Computed values

With optB88-vdW, we obtain for intermetallic Pd₂Zn₃ (P3̄m1) a mean atomic volume of 16.7 Å³ per atom.
Calculations on cubic antiperovskite Ca₃NBi with AM05 yield a mean atomic volume of 22.9 Å³ per atom. Experiment gives it a volume of 23.36 Å³/atom (diffraction).
Calculations on strontium calcium germanide (SrCaGe) (F4̄3m) with PBEsol0 yield a mean atomic volume of 33.3 Å³ per atom. In experiments on SrCaGe (Pnma), the volume is 30.77 Å³/atom (diffraction).
With optB88-vdW, we obtain for Se5 Sn3 Te1 (P3m1) a mean atomic volume of 28.4 Å³ per atom.
With GFN1-xTB (tight binding), we obtain for Al1 As4 Ga4 P1 (R3m) a mean atomic volume of 23.3 Å³ per atom.
With MACE-MPA-0 (machine-learned potential), we obtain for intermetallic Fe₂Co (I4/mmm) (at 16 gigapascals) a mean atomic volume of 11.0 Å³ per atom.
With GGA-PBEsol, we obtain for Ga1 H1 Na1 Sb1 (P3m1) a mean atomic volume of 21.1 Å³ per atom.
With HSE06, we obtain for copper arsenide (Cu₅As) (Cmmm) a mean atomic volume of 12.7 Å³ per atom.